DFT results

ZnSiO3 [C2/m] by GGA-PBEsol => a-axis length 11.32 Å, lattice parameter b 2.797 Å, unit-cell edge length c 5.952 Å, volumetric mass density 5.092 g/cc, mean NN distance 1.806 Å, ∠(a, c) of the conventional cell 101.8 °; vs observed: ZnSiO3 (amorphous): density 3.86 g/cm³ (glass)
NbH [I4/mmm], Sb dopant on a Nb site, 1 out of 16 by r²SCAN => a-axis length 3.150 Å, unit-cell edge length c 4.095 Å, ⟨dNN⟩ (dopant site, 2-fold coordination) 2.248 Å, relative change in volume per atom 0.994 %
FeNiB2 [I-4m2], Cu dopant on a Ni site, 25% Cu-doped by GGA-PBEsol => a-axis length 2.937 Å, unit-cell edge length c 14.55 Å, ⟨dNN⟩ (dopant site, 7-fold coordination) 2.234 Å, relative change in volume per atom 0.849 %
InAlO3 [C2/m] by GGA-PBEsol => a-axis length 12.83 Å, lattice parameter b 3.168 Å, unit-cell edge length c 5.912 Å, volumetric mass density 5.350 g/cc, mean NN distance 1.842 Å, ∠(a, c) of the conventional cell 101.2 °
hexagonal La2O3 [P-3m1], F dopant on an O site (4-fold site), 1 out of 18 by GGA-PBEsol => a-axis length 3.910 Å, unit-cell edge length c 6.042 Å, ⟨dNN⟩ (dopant site, 4-fold coordination) 2.473 Å, relative change in volume per atom 0.404 %
BaAu2PbO4 [C2/m] by GGA-PBE => a-axis length 12.43 Å, lattice parameter b 3.806 Å, unit-cell edge length c 6.951 Å, volumetric mass density 8.236 g/cc, mean NN distance 2.105 Å, ∠(a, c) of the conventional cell 100.2 °
B20 NiSi [P2_13] by GGA-PBEsol => a-axis length 4.469 Å, volumetric mass density 6.459 g/cc, mean NN distance 2.342 Å, shortest interatomic distance 2.342 Å; vs observed: NiSi (B31 (MnP type), Pnma): density 5.86 g/cm³
Pb3S2Se [Immm] by GGA-PBEsol => a-axis length 4.215 Å, lattice parameter b 5.973 Å, unit-cell edge length c 12.65 Å, volumetric mass density 7.971 g/cc, mean NN distance 2.953 Å, shortest interatomic distance 2.941 Å
PbSnSSe [R3m] by GGA-PBE => a-axis length 4.258 Å, unit-cell edge length c 20.99 Å, volumetric mass density 6.604 g/cc, mean NN distance 2.945 Å, shortest interatomic distance 2.933 Å
KScO2 [R-3m] by LDA => a-axis length 3.169 Å, unit-cell edge length c 17.94 Å; vs observed: a = 3.22, c = 18.3 Å (α-NaFeO2 type, powder)
KSnAs [P6_3mc] by r²SCAN => a-axis length 4.138 Å, unit-cell edge length c 12.81 Å, volumetric mass density 4.067 g/cc, mean NN distance 2.921 Å, shortest interatomic distance 2.729 Å; vs observed: a = 4.1, c = 12.824 Å (298 K, powder XRD)
VW2NbS8 [Pmm2] by PBE+D3(BJ) => a-axis length 3.188 Å, lattice parameter b 11.93 Å, unit-cell edge length c 5.521 Å
In6SbAs2P3 [P31m], Pb dopant on an In site (next to 1 As and 3 P), 16.7% Pb-doped by r²SCAN => a-axis length 7.529 Å, unit-cell edge length c 7.137 Å, ⟨dNN⟩ (dopant site, 4-fold coordination) 2.811 Å, relative change in volume per atom 3.921 %
Ti3Sb [Pm-3n], P dopant on a Sb site, 12.5% P-doped by GGA-PBE => a-axis length 5.187 Å, ⟨dNN⟩ (dopant site, 12-fold coordination) 2.750 Å, relative change in volume per atom -1.935 %
ordered Ge0.5Si0.5C [P-4m2], Sb dopant on a Ge site, 1 out of 8 by r²SCAN => a-axis length 3.168 Å, unit-cell edge length c 4.507 Å, ⟨dNN⟩ (dopant site, 4-fold coordination) 2.091 Å, relative change in volume per atom 1.872 %
ordered Hf0.75Ti0.25Se2, Cl dopant on a Se site (site 1 of 4) in a sheet, 1 out of 24 by GGA-PBEsol => a-axis length 3.652 Å, lattice parameter b 12.64 Å, thickness d from the bottommost to the topmost atom 3.261 Å, ⟨dNN⟩ (dopant site, 3-fold coordination) 2.631 Å, per-atom area change ΔA/A0 -0.209 %
GaAl5P6 [C222], Si dopant on an Al site (site 3 of 3), 20% Si-doped by GGA-PBE => a-axis length 5.533 Å, lattice parameter b 16.27 Å, unit-cell edge length c 5.433 Å, ⟨dNN⟩ (dopant site, 4-fold coordination) 2.307 Å, relative change in volume per atom -2.292 %
Sc2MnSe4 [I4_1/amd], Zn dopant on a Mn site, 1 out of 4 by GGA-PBE => a-axis length 7.872 Å, unit-cell edge length c 11.12 Å, ⟨dNN⟩ (dopant site, 4-fold coordination) 2.501 Å, relative change in volume per atom -0.472 %
B1 LiCl, Se dopant on a Cl site, 1 out of 27 by GGA-PBEsol => a-axis length 5.088 Å, ⟨dNN⟩ (dopant site, 6-fold coordination) 2.627 Å, relative change in volume per atom 0.896 %
Li2PdP2O7 [Imma] by GGA-PBE => a-axis length 6.501 Å, lattice parameter b 13.17 Å, unit-cell edge length c 7.320 Å; vs observed: a = 7.495, b = 12.586, c = 5.812 Å (diffraction, on the paper's own axes)
TaSi4C5 [Imm2], P dopant on a Si site (site 2 of 2), 12.5% P-doped by GGA-PBEsol => a-axis length 3.078 Å, lattice parameter b 15.85 Å, unit-cell edge length c 4.467 Å, ⟨dNN⟩ (dopant site, 4-fold coordination) 1.808 Å, relative change in volume per atom -0.988 %
Bi2SeTe2, 2D sheet by GGA-PBEsol => a-axis length 4.265 Å, mean NN distance 3.037 Å, thickness d from the bottommost to the topmost atom 7.201 Å, average bond length from Se to its 6 closest atoms 3.073 Å
Co4Cu3 [P3m1], Ni dopant on a Co site (site 8 of 8), 12.5% Ni-doped by GGA-PBEsol => a-axis length 2.471 Å, unit-cell edge length c 28.56 Å, ⟨dNN⟩ (dopant site, 12-fold coordination) 2.473 Å, relative change in volume per atom 0.048 %
ordered Ge0.1Si0.9 [Cm] by r²SCAN => a-axis length 12.81 Å, lattice parameter b 3.865 Å, unit-cell edge length c 9.462 Å, ∠(a, c) of the conventional cell 119.5 °
ordered Mg0.75Zn0.25O [Cmmm], biaxially strained by -1% in the (001) plane ({110} in cubic notation) by GGA-PBEsol => a-axis length 5.911 Å, lattice parameter b 8.366 Å, unit-cell edge length c 3.009 Å
Zn2SeTe [P3m1] by GGA-PBEsol => a-axis length 4.134 Å, unit-cell edge length c 6.789 Å
SnPtSSe3 [P3m1] by PBE+D3(BJ) => a-axis length 3.771 Å, unit-cell edge length c 10.66 Å
YScTa2O8 [P2] by r²SCAN => a-axis length 4.973 Å, lattice parameter b 5.685 Å, unit-cell edge length c 5.201 Å
SnSiGe2 [R3m], C substituting for Ge (next to 1 Si and 3 Sn), 6.25% C by GGA-PBEsol => a-axis length 4.070 Å, unit-cell edge length c 39.93 Å, ⟨dNN⟩ (dopant site, 4-fold coordination) 2.185 Å, relative change in volume per atom -3.675 %
ordered MoS1.75Te0.25 [Pm], Fe dopant on a Mo site (site 1 of 4), 25% Fe-doped by PBE+D3(BJ) => a-axis length 5.509 Å, lattice parameter b 3.144 Å, unit-cell edge length c 12.31 Å, ⟨dNN⟩ (dopant site, 6-fold coordination) 2.401 Å, relative change in volume per atom -2.075 %
BeZnO2 [I-42d], Al dopant on a Zn site, 1 out of 8 by GGA-PBEsol => a-axis length 4.255 Å, unit-cell edge length c 8.008 Å, ⟨dNN⟩ (dopant site, 4-fold coordination) 1.828 Å, relative change in volume per atom 0.708 %
ordered Ge0.625Si0.375 [Cm] by GGA-PBE => a-axis length 27.16 Å, lattice parameter b 3.983 Å, unit-cell edge length c 6.883 Å, ∠(a, c) of the conventional cell 104.7 °